crystal  space group  case  experiment  method  remark  result
BN  P-6m2  -4.5% biaxial strain in the (0001) plane  -  non-SCC DFTB+LJ (tight binding)  doubtful  hole mass (harmonic mean over directions) 0.806 m_e
ScInYN₃  P3m1, no. 156  -  -  GGA-PBE  -  volume 13 Å³/atom
geikielite (MgTiO3)  R-3  at 7.5 GPa  MgTiO3 (R-3) at ambient pressure: density 3.91 g/cm³ (298 K); MgTiO3 (geikielite, R-3) at ambient pressure: a = 5.054, c = 13.905 Å (powder, 298 K, after cooling from 890 C, X-ray diffraction)  GGA-PBEsol  -  lattice constant a 4.996 Å; lattice constant c 13.60 Å; density 4.072 g/cm³; mean distance to the nearest neighbour 1.884 Å; shortest distance from Ti to its first shell of neighbours 1.853 Å; longest distance from Ti to its first shell of neighbours 2.070 Å
RuAl₆  R3̄, no. 148  -  -  DFT-LDA  -  density of states within about 0.2 eV of the Fermi level 0.265 states/eV per atom
marcasite-type RuAs2  Pnnm  -  band gap 0.69 eV (powder, temperature-dependent resistivity)  HSE06@PBE  doubtful: the step to a band edge, which was taken from another method's bands, may not hold here  calculated band gap 1.0 eV
rock-salt ScN  Fm3̄m, no. 225  -  volume 11.39 Å³/atom (diffraction)  SCAN  -  volume 11 Å³/atom
Ag₃Pd  Pm3̄m, no. 221  -  -  GGA-PBEsol  -  density 11.13 g/cm³; mean distance to the nearest neighbour 2.830 Å; lattice constant a 4.003 Å; mean distance from Ag to its 12 nearest neighbours 2.830 Å; mean distance from Pd to its 12 nearest neighbours 2.830 Å
C15 CaPt₂  -  -  -  r2SCAN meta-GGA  -  phonon-limited resistivity at 300 K 26 μΩ cm
tetragonal NiZn  -  -  -  GGA-PBEsol  -  density of states within about 0.2 eV of the Fermi level 0.295 states/eV per atom; mean Fermi velocity 7.519 10⁵ m/s; Drude plasma energy (mean over directions) 6.389 eV; Drude plasma energy (in the basal plane) 5.483 eV; Drude plasma energy (along c) 7.895 eV; resistivity times mean free path, ρλ (mean over directions) 9.665 10⁻¹⁶ Ω m²
antifluorite Li₂Se  -  pressurized to 8 GPa  -  r²SCAN+SOC  -  hole mass (harmonic mean over directions) 0.547 m_e
brucite MgH₂O₂  P3̄m1, no. 164  -0.5% uniaxial deformation along [112̄0]  -  r2SCAN meta-GGA  -  calculated smallest direct gap 5.255 eV
rock-salt TiC  Fm3̄m, no. 225  -  bulk modulus 242 GPa (cubic, polycrystal, 293 K)  GGA-PBEsol  -  bulk modulus 267 GPa
TiWRuIr  P4mm  -  -  MACE-MPA-0 (machine-learned potential)  -  formation energy -0.2 eV/atom
antifluorite K₂Te  -  -  density 2.51 g/cm³ (fluorite, X-ray), a = 8.15 Å (fluorite, X-ray diffraction)  GGA-PBEsol  -  density 2.602 g/cm³; mean distance to the nearest neighbour 3.494 Å; lattice constant a 8.069 Å; mean distance from the Te site to its 8 nearest neighbours 3.494 Å
Al4PAs3  R3m  -  -  PET-OMat-S (machine-learned potential)  -  elastic constant C44 36.36 GPa; Poisson's ratio (Hill average) 0.258; Vickers hardness (empirical estimate) 6.180 GPa; longitudinal speed of sound in a polycrystal 6.161 km/s; transverse speed of sound in a polycrystal 3.519 km/s; elastic Debye temperature 410.3 K
hexagonal close-packed Zn  -  -  volume 15.21 Å³/atom (diffraction)  r2SCAN meta-GGA  -  volume 14 Å³/atom